Simulation summary

PBE run on hexagonal LaLi2 [P6/mmm, #191] finished: energy of formation = 0.11 eV/atom
MS2 run on hexagonal columbium carbide [P6_3/mmc, #194] finished: volume = 11.3 Å³/atom; vs observed: NbC (Fm-3m): volume 11.16 Å³/atom (diffraction)
RPBE run on WO3 [P-421m] finished: calculated band gap = 1.22 eV; vs observed: WO3 (P21/c): band gap 2.7 eV (indirect)
PBEsol run on trigonal RhRu5 [P-3m1, #164], ε_biax = +2.4% in the (0001) plane, all other strains zero finished: density of states within about 0.4 eV of the Fermi level = 0.998 states/eV per atom
rev-vdW-DF2 run on monoclinic ordered W0.5Mo0.5Se1.75Te0.25 [Pm, #6] finished: volume = 21.2 Å³/atom
PBE run on monoclinic ordered Hf0.5Ti0.5PtS4 [C2/m, #12] finished: energy of formation = -0.80 eV/atom
r²SCAN run on AgIn [C2/m], +3% biaxial strain in the (001) plane finished: lowest optical phonon at the zone centre (negative if imaginary) = 58.51 cm⁻¹
LDA run on Ru2Co3Si10 [I4/mmm] finished: volume = 13.2 Å³/atom
PBEsol run on monoclinic CdMgO3Zn [Cm, #8], under +4.5% shear between [010] and [001] finished: lowest optical phonon at the zone centre (negative if imaginary) = 86.17 cm⁻¹
PBE run on hexagonal BaTe3Zr [P6_3/mmc, #194] finished: density of states within about 0.2 eV of the Fermi level = 0.393 states/eV per atom
LDA run on orthorhombic CHf3N3V [Amm2, #38], under +4.5% shear between [010] and [001] (remark: doubtful) finished: energy relative to the unstrained cell = 10.39 meV/atom, shear stress = 6.923 GPa
r²SCAN run on Ag2HgV2O7 [P-421m] finished: largest spin moment on one atom = 0.000 μB
PBEsol run on InAl3P2As2 [Pmm2] finished: lattice constant a = 4.004 Å, lattice constant b = 4.016 Å, lattice constant c = 11.35 Å, density = 3.707 g/cm³, mean distance to the nearest neighbour = 2.425 Å
PBEsol run on CdPbSSe [Pmm2] (remark: doubtful) finished: mean electron mass = 0.44 m_e
rSCAN run on trigonal PbSeSn2Te2 [P3m1, #156] (remark: doubtful: it includes the strain energy of another functional's geometry) finished: energy of formation = -0.39 eV/atom
PBE run on cubic zinc telluride, +1% (001) biaxial strain finished: volume = 30.1 Å³/atom; vs observed: unstrained ZnTe (F-43m): volume 28.08 Å³/atom (diffraction)
PBE run on brunogeierite (Fe2GeO4), +1.5% (111) biaxial strain finished: density of states within about 0.4 eV of the Fermi level = 0.463 states/eV per atom, spin polarisation near the Fermi level = -98.98 %, largest spin moment on one atom = 3.584 μB; vs observed: Fe2GeO4 (Fd-3m): ordered moment 3 μB (for Fe, give or take 0.1, in a non-coplanar order with six propagation vectors, by neutron diffraction, on a single crystal)
vdW-DF2 run on scheelite-type strontium molybdate(VI) [I4_1/a, #88], uniaxial ε_[001] = +3%, ε_⊥ = 0 finished: calculated band gap = 3.58 eV
PBEsol run on alpha-titanium, -1% (0001) biaxial strain (remark: without LO-TO splitting) finished: top optical phonon = 194 cm-1
PBEsol run on cubic perovskite calcium titanium trioxide (remark: without LO-TO splitting) finished: top optical phonon = 589 cm-1
MACE-MPA-0 (machine-learned potential) run on HfMoN2 [P-6m2], at 12 GPa finished: lowest optical phonon at the zone centre (negative if imaginary) = 150.9 cm⁻¹
PBE+U run on orthorhombic Ag4AuMnO5 [Cmcm, #63] finished: energy of formation = -0.66 eV/atom
LDA run on cubic FHIn [F-43m, #216] finished: volume = 13.3 Å³/atom
PBEsol run on monoclinic IrNa4O6Ru [C2, #5], uniaxial ε_[100] = +1.5%, ε_⊥ = 0 finished: calculated band gap = 0.17 eV
LDA run on cubic tripotassium hexafluorogallate [Fm-3m, #225] finished: calculated smallest direct gap = 5.692 eV
revPBE run on cubic F4HgMn [P-43m, #215] (remark: doubtful: it includes the strain energy of another functional's geometry) finished: energy of formation = -1.89 eV/atom
PBEsol run on orthorhombic ordered Sc0.75In0.25N [Cmmm, #65], -1.2% (001) biaxial strain (remark: without LO-TO splitting) finished: top optical phonon = 634 cm-1
PET-OMAD-S (machine-learned potential) run on GaAl2BN4 [P3m1] finished: elastic constant C44 = 100.6 GPa
AM05 run on rhombohedral ordered Ba0.5Sr0.5O [R-3m, #166], -1.2% (11-20) biaxial strain finished: energy relative to the unstrained cell = 2.749 meV/atom, mean in-plane stress, positive in tension = -1.961 GPa
PBEsol run on alpha-trisilicon tetranitride, -0.5% (0001) biaxial strain finished: hole mass (harmonic mean over directions) = 1.418 m_e
PBE run on K2Te [Fm-3m], -1% biaxial strain in the (110) plane finished: energy relative to the unstrained cell = 0.695 meV/atom, mean in-plane stress, positive in tension = -0.242 GPa
r²SCAN run on rhombohedral magnesium metagermanate [R32, #155] (remark: doubtful: it includes the strain energy of another functional's geometry) finished: energy of formation = -2.33 eV/atom; vs observed: MgGeO3 (phase not stated): formation enthalpy -2.5046 eV/atom (298 K)